1. monoclinic MgMnMo2O8 in P2, 1/1 superlattice: SCAN net magnetization 0.42 μB per atom
2. orthorhombic FeNiZn4CdAg in Pmm2, 2/2 superlattice: PBEsol (remark: doubtful) net magnetization 0.29 μB per atom
3. GdAlGa in P6/mmm, 1 + 1 superlattice: PBEsol net magnetization 2.37 μB per atom
4. rhombohedral FeCoRuGe in R-3m, 2/2 superlattice: TM net magnetization 1.24 μB per atom; vs experiment: FeCoRuGe (F-43m): saturation moment per atom 1.25 μB (5 K, isothermal magnetisation)
5. hexagonal manganese monoselenide (MnSe) in P63/mmc: LDA (remark: not the ground state) net magnetization 1.77 μB per atom
6. rhombohedral LiSmTe2 in R-3m: PBEsol net magnetization 1.27 μB per atom
7. tetragonal IrCo4 in I4/m: PBEsol (remark: doubtful) net magnetization 1.01 μB per atom
8. fcc cobalt metal: LDA (VWN) net magnetization 1.55 μB per atom; vs experiment: saturation moment per atom 1.7 μB (fcc, approximate value)